DFT results

Calculations on CaCu5-type LaNi5 (+3% biaxial strain in the (11-20) plane, other dimensions held) with PBEsol (remark: doubtful) yield an energy relative to the unstrained cell of 24.26 meV/atom.

With HSE06@PBE, we obtain for As1 Cs1 I2 Sr2 (space group P-6m2) a calculated band gap of 1.27 eV.

Calculations on N2 Ta1 W1 (space group Cm) (-1.6% biaxial strain in the (001) plane) with MACE-MPA-0 (machine-learned potential) yield a volume of 11.8 Å³ per atom.

In experiments on unstrained B1 Cl2 K1 O3 Zn2 (R32), the optical gap is 6.39 eV (UV absorption). With HSE06@PBE, we obtain for B1 Cl2 K1 O3 Zn2 (space group R32) (+1.6% biaxial strain in the (0001) plane) a calculated band gap of 5.71 eV.

With PET-OMAD-S (machine-learned potential), we obtain for CuAu-type InGaP2 a formation energy of -0.28 eV per atom.

When Bi1 Fe1 O3 (R3c) is measured, the ordered moment is 3.9 μB (for Fe, give or take 0.2, including the spin that spreads onto neighbouring oxygen, at 5 K, by inelastic neutron scattering, on a single crystal). Calculations on Bi1 Fe1 O3 (space group R3c) (+1% biaxial strain in the (0001) plane, other dimensions held) with WC (remark: not the ground state) yield a density of states within about 0.2 eV of the Fermi level of 0.618 states/eV per atom, a spin polarisation near the Fermi level of -61.13 % and a largest spin moment on one atom of 2.839 μB.

Calculations on ThCu2Sn2 (space group P4/nmm) (+1% biaxial strain in the (001) plane) with r2SCAN yield a lattice constant a of 4.485 Å, a lattice constant c of 10.39 Å, a density of 9.478 g/cm³, a mean distance to the nearest neighbour of 2.712 Å, a longest distance from Th to its first shell of neighbours of 3.528 Å and a strain normal to the (001) plane of -1.413 %.

Calculations on B1 Ga1 N1 Sb1 (space group Pmm2) with SCAN (remark: doubtful) yield a mean Fermi velocity of 8.261 10⁵ m/s.

Calculations on Mo1 O1 Se1 (space group P4/nmm) with r2SCAN yield a density of states within about 0.2 eV of the Fermi level of 0.566 states/eV per atom, an elastic constant C11 of 126.2 GPa, an elastic constant C12 of 127.2 GPa, an elastic constant C13 of 11.61 GPa, an elastic constant C33 of 38.93 GPa and an elastic constant C44 of 3.94 GPa.

Measurements on Al1 Ga2 N3 (alloy, P63mc) find a band gap of 4.09 eV (film, photoluminescence peak). With PBEsol, we obtain for Al1 Ga2 N3 (space group I-4m2) a calculated smallest direct gap of 2.384 eV.

With r2SCAN, we obtain for Al5 B1 N6 (space group R3) a calculated band gap of 4.95 eV.

With PBE, we obtain for Al1 Cu1 Mo2 (space group P4/mmm) a volume of 14.6 Å³ per atom.

Calculations on Co2 Ni3 Si10 (space group I4/mmm) (-4.5% biaxial strain in the (001) plane) with PBEsol yield a volume of 12.3 Å³ per atom.

With PBE, we obtain for Pb2BiTaO6 (space group Pmm2) (at 1.5 GPa) a volume of 17.2 Å³ per atom.

With PBE, we obtain for O4 Sc1 Ta1 (space group Cmc21) (remark: doubtful: it includes the strain energy of another functional's geometry) a formation energy of -3.05 eV per atom.

As measured, Li2MgPb (Fm-3m) has a volume of 19.49 Å³/atom (diffraction). Calculations on Li2MgPb (space group P63/mmc) with r2SCAN yield a volume of 22.7 Å³ per atom.

Calculations on B4 MgSe (+1.8% shear strain between [0001] and [11-20]) with PBEsol yield a mean distance to the nearest neighbour of 2.567 Å, a shortest distance from Mg to its first shell of neighbours of 2.567 Å and a longest distance from Mg to its first shell of neighbours of 2.576 Å.

Calculations on C6 Cr1 Ta3 V2 (space group C2/m) (+2.4% biaxial strain in the (100) plane) with PBEsol yield a net magnetic moment of 0.13 μB per atom.

With HSE06@PBE, we obtain for Cd1 Hg1 Mg2 Te4 (space group Cm) (-0.75% biaxial strain in the (001) plane) a calculated band gap of 1.79 eV.

Calculations on Co3 Fe2 Pd3 (space group P4mm) with PBEsol yield a density of states within about 0.2 eV of the Fermi level of 0.764 states/eV per atom, a spin polarisation near the Fermi level of -60.22 % and a largest spin moment on one atom of 2.974 μB.

Calculations on Ba2 S6 Ti1 V1 (space group P-3m1) (-1% biaxial strain in the (0001) plane) with r2SCAN yield a largest spin moment on one atom of 0.602 μB.

With PBEsol, we obtain for Al3 C5 Ta3 (space group P63/mmc) (on the lattice of Zr3Al3C5) a density of states within about 0.4 eV of the Fermi level of 0.292 states/eV per atom.

Calculations on TaNbN2 (space group P-6) (-0.5% biaxial strain in the (0001) plane) with PBEsol (remark: doubtful) yield a density of states within about 0.4 eV of the Fermi level of 0.132 states/eV per atom.

Experimentally, ZnTe (F-43m) has a volume of 28.08 Å³/atom (diffraction). Calculations on sphalerite ZnTe with PBE yield a volume of 29.5 Å³ per atom.

Calculations on Pb4 Se5 Sn1 (space group I4/mmm) (+0.8% uniaxial strain along [001]) with GFN1-xTB (tight binding) yield an energy relative to the unstrained cell of 1.413 meV/atom and a uniaxial stress, positive in tension of 2.189 GPa.

Calculations on Al2 As1 Ga1 Sb2 (space group P3m1) with PBE yield a bulk modulus of 53 GPa.

Calculations on Hf1 O6 Sr2 Ti1 (space group Amm2) (-0.75% biaxial strain in the (001) plane) with r2SCAN yield a mean electron effective mass of 1.89 electron masses.

Measurements on O3 Sc2 (Ia-3) at ambient pressure find a volume of 11.89 Å³/atom (296 K, diffraction). With SevenNet-l3i5 (machine-learned potential), we obtain for O3 Sc2 (space group R-3c) (at 2 GPa) a volume of 11.8 Å³ per atom.

Calculations on Sn7ZnO8 (space group Pmm2) (-1.5% biaxial strain in the (001) plane, other dimensions held) with HSE06@PBE yield a calculated smallest direct gap of 1.768 eV.

With PBE, we obtain for Mo1 Ti1 (space group Cmmm) (-2.4% uniaxial strain along [010], other dimensions held) a mean distance to the nearest neighbour of 2.674 Å, a shortest distance from Mo to its first shell of neighbours of 2.674 Å and a longest distance from Mo to its first shell of neighbours of 3.175 Å.

With PBEsol, we obtain for a freestanding sheet of In1 S1 (+2.4% uniaxial strain along a shortest lattice vector, other dimensions held) an ionization potential of 6.32 eV.

Calculations on Ba2 Co1 S6 W1 (space group Fm-3m) (at 8 GPa) with AM05 yield a net magnetic moment of 0.08 μB per atom.